First-principles data

Th3SnO8 (P2/c); DFT (r2SCAN); bulk modulus: 184 GPa
AgCuZnAlS4 (I-4); r²SCAN+rVV10; bulk modulus: 80 GPa
FeB4 (P42/nmc); DFT (r2SCAN); bulk modulus: 317 GPa; vs lab value: FeB4 (orthorhombic Pnnm): bulk modulus = 252 GPa (300 K, single crystal X-ray diffraction in diamond anvil cell)
GaHfMo3O8 (P63mc); r²SCAN+U; bulk modulus: 162 GPa